Ta4GaB (P4/mcc)
functional: LDA
average volume per atom: 14.7 Å³ per atom

Pt3Ga2 (P-3m1)
functional: OFR2
average volume per atom: 16.6 Å³ per atom

orthorhombic Hf<sub>4</sub>TiCr (Amm2)
functional: PET-OMat-S (machine-learned potential)
average volume per atom: 19.7 Å³ per atom

trigonal In<sub>6</sub>P<sub>3</sub>AsSb<sub>2</sub> (P3m1), +2% uniaxial deformation along [0001]
functional: OFR2
average volume per atom: 29.1 Å³ per atom

tetragonal SnSe (I4/m), at a pressure of 2 GPa
functional: PET-OMat-S (machine-learned potential)
average volume per atom: 31.1 Å³ per atom
experimental value: SnSe (Fm-3m) at ambient pressure: volume = 27.27 Å³/atom (diffraction)

trigonal Mo<sub>3</sub>S<sub>4</sub>Te<sub>2</sub> (P3m1), -3% (0001) biaxial strain
functional: r2SCAN+D3(BJ)
average volume per atom: 19.7 Å³ per atom

tetragonal Sr<sub>2</sub>Ag<sub>2</sub>MnO<sub>2</sub>Se<sub>2</sub> (I4/mmm)
functional: SOGGA11
average volume per atom: 19.3 Å³ per atom

Zr3Ti3Sn2Ga (P-62m)
functional: HSE
average volume per atom: 20.0 Å³ per atom

orthorhombic Ca<sub>3</sub>SiO (Pnma)
functional: r²SCAN
average volume per atom: 20.9 Å³ per atom
experimental value: volume = 20.98 Å³/atom (diffraction)

monoclinic Lu<sub>2</sub>NiZnO<sub>6</sub> (C2/m)
functional: GGA-PBEsol
average volume per atom: 10.5 Å³ per atom

isoferroplatinum (FePt<sub>3</sub>), -1.6% (001) biaxial strain
functional: MEAM (force field)
remark: not the ground state
average volume per atom: 14.1 Å³ per atom
experimental value: unstrained FePt3 (Pm-3m): volume = 14.42 Å³/atom (diffraction)

rhombohedral Ga<sub>3</sub>VO<sub>7</sub> (R3m)
functional: r²SCAN
average volume per atom: 12.0 Å³ per atom

monoclinic Hg<sub>8</sub>S<sub>6</sub>TeSe (Pm)
functional: PET-OMAD-S (machine-learned potential)
average volume per atom: 26.8 Å³ per atom

Ba2IrPtSe6 (Fm-3m)
functional: r²SCAN
average volume per atom: 25.7 Å³ per atom

orthorhombic Ag<sub>2</sub>CuAl<sub>6</sub> (Immm)
functional: MACE-MPA-0 (machine-learned potential)
average volume per atom: 18.1 Å³ per atom

hexagonal TiAuAl (P6<sub>3</sub>/mmc), +1.5% (10-10) biaxial strain
functional: MS-PBEl
average volume per atom: 16.5 Å³ per atom

ScTi5N6 (C2/m), at 8 GPa
functional: PET-MAD-S 1.6 (machine-learned potential)
average volume per atom: 9.5 Å³ per atom

rhombohedral LaCuO<sub>3</sub> (R-3c)
functional: GGA-PBEsol
average volume per atom: 11.3 Å³ per atom
experimental value: volume = 11.54 Å³/atom (diffraction)

Sn3Ge7Si2 (Cm)
functional: PET-OMat-S (machine-learned potential)
average volume per atom: 26.2 Å³ per atom

Co2 Mn2 Y1 (I4/mmm)
functional: MACE-MPA-0 (machine-learned potential)
remark: not the ground state
average volume per atom: 15.5 Å³ per atom

monoclinic Ba<sub>5</sub>YC<sub>6</sub> (C2/m), at a pressure of 3 GPa
functional: MACE-MPA-0 (machine-learned potential)
average volume per atom: 23.0 Å³ per atom

demicheleite-(Br) (BiSBr)
functional: r2SCAN+D3(BJ)
average volume per atom: 27.5 Å³ per atom
experimental value: volume = 26.00 Å³/atom (diffraction)

tetragonal MoPd<sub>4</sub> (I4/m)
functional: EAM (force field)
average volume per atom: 15.4 Å³ per atom

B20 CoSi (P213), +1.5% biaxial strain in the (110) plane
functional: GFN1-xTB (tight binding)
average volume per atom: 11.7 Å³ per atom

MgLa2PbO6 (R-3)
functional: HSE
average volume per atom: 13.5 Å³ per atom

tetragonal CaCoAs<sub>2</sub> (P4/nmm), at a pressure of 6 GPa
functional: r2SCAN+rVV10
average volume per atom: 17.3 Å³ per atom

Al3B4P5As2 (Imm2), -0.75% biaxial strain in the (010) plane
functional: GGA-PBEsol
average volume per atom: 15.4 Å³ per atom

rhombohedral In<sub>2</sub>Ga<sub>5</sub>N<sub>7</sub> (R3m)
functional: r²SCAN
average volume per atom: 12.6 Å³ per atom

monoclinic LiYI<sub>4</sub> (P2<sub>1</sub>/m)
functional: r2SCAN+D3(BJ)
average volume per atom: 37.8 Å³ per atom

SrRuN3 (Cmcm)
functional: r²SCAN
average volume per atom: 14.7 Å³ per atom

tetragonal PbTaNO<sub>2</sub> (P4mm)
functional: r²SCAN
average volume per atom: 13.8 Å³ per atom

kesterite Cu<sub>2</sub>ZnSnS<sub>4</sub>, -3.6% uniaxial deformation along [110]
functional: GGA-PBEsol
average volume per atom: 19.2 Å³ per atom
experimental value: unstrained Cu2ZnSnS4 (I-4): volume = 20.02 Å³/atom (293 K, diffraction)